Within r2SCAN+D3(BJ), triclinic AlAuClBr3 (P1) is found to have a formation energy from the elements of -1.08 eV/atom. monoclinic Au6HfMg5 (C2/m) was studied in SG4 (remark: doubtful: it includes the strain energy of another functional's geometry), where its formation energy from the elements equals -0.55 eV/atom. Within PET-OMat-S (machine-learned potential), monoclinic Cu2Pd2Ba3 (C2/m) is found to have a formation energy from the elements of -0.30 eV/atom. Within PBEsol, tetragonal MoCs2OF5 (I4mm) is found to have a formation energy from the elements of -2.69 eV/atom. Within PBEsol, trigonal AlCu3 (P3m1) is found to have a formation energy from the elements of -0.04 eV/atom. In the lab, AlCu3 (phase not stated) shows a formation enthalpy of -16.8 kcal/mol (298 K). Cr3WMo2C6 (P3m1) was studied in TM (remark: doubtful: it includes the strain energy of another functional's geometry), where its formation energy from the elements equals -0.09 eV/atom. orthorhombic CdPb2Te3 (Immm) was studied in SCAN+rVV10 (remark: doubtful: it includes the strain energy of another functional's geometry), where its formation energy from the elements equals -0.34 eV/atom. orthorhombic GaAgS2 was studied in r2SCAN, where its formation energy from the elements equals -0.65 eV/atom. Experiment gives GaAgS2 (I-42d) a formation enthalpy of -302.8 kJ/mol (298 K, EMF). cubic TlHgYMg (F-43m) was studied in SevenNet-0 (machine-learned potential), where its formation energy from the elements equals -0.37 eV/atom. Within HSE06, rhombohedral V3Zr4N7 (R3m) is found to have a formation energy from the elements of -1.43 eV/atom. monoclinic Si2Ge3C3 (Cm) was studied in PET-OMAD-S+D3(BJ) (machine-learned potential), where its formation energy from the elements equals 0.35 eV/atom. Within PBEsol, Ga2S3 (Cm) is found to have a formation energy from the elements of -0.69 eV/atom. When Ga2S3 (Cc) is measured, the formation enthalpy is -122.8 kcal/mol (298 K). hexagonal PtCaGe (P-62m) was studied in r2SCAN, where its formation energy from the elements equals -0.88 eV/atom. orthorhombic Al4Co2Ir (Cmmm) was studied in r2SCAN, where its formation energy from the elements equals -0.61 eV/atom. Within WC, tetragonal WMoV2O10 (P-4) (remark: doubtful: it includes the strain energy of another functional's geometry) is found to have a formation energy from the elements of -2.17 eV/atom. Within HSE06, tetragonal Co2RhNb2 (P4/mbm) (remark: doubtful: it includes the strain energy of another functional's geometry) is found to have a formation energy from the elements of -0.10 eV/atom. Within AM05, Cu2GeSe3 (Cmc21) (remark: doubtful: it includes the strain energy of another functional's geometry) is found to have a formation energy from the elements of -0.20 eV/atom. Experimentally, Cu2GeSe3 (Cc) has a formation enthalpy of -173.9 kJ/mol, or -0.3004 eV/atom (powder, 298 K, EMF with a solid Cu+ electrolyte). hexagonal Pd2RuMg3Ge3 (P-62m) was studied in SOGGA, where its formation energy from the elements equals -0.49 eV/atom. K2PbSn2Se4 (C2/m) was studied in LDA (remark: doubtful: it includes the strain energy of another functional's geometry), where its formation energy from the elements equals -0.74 eV/atom. La6RhCo (R-3) was studied in r2SCAN, where its formation energy from the elements equals -0.20 eV/atom. Within PET-OMAD-S (machine-learned potential), orthorhombic AlGa3InP3As2 (C222) is found to have a formation energy from the elements of -0.34 eV/atom. Sr2Cu2Zn (Immm) was studied in r2SCAN+SOC (remark: doubtful: it includes the strain energy of another functional's geometry), where its formation energy from the elements equals -0.10 eV/atom. An isolated sheet of monoclinic Pt3VS2Se6 (Pm) (1 layer thick) was studied in PET-OMat-S (machine-learned potential) (remark: doubtful: it includes the strain energy of another functional's geometry), where its formation energy from the elements equals -0.43 eV/atom. Within SCAN, monoclinic Al2MgSe3S (Cm) (remark: doubtful: it includes the strain energy of another functional's geometry) is found to have a formation energy from the elements of -1.20 eV/atom.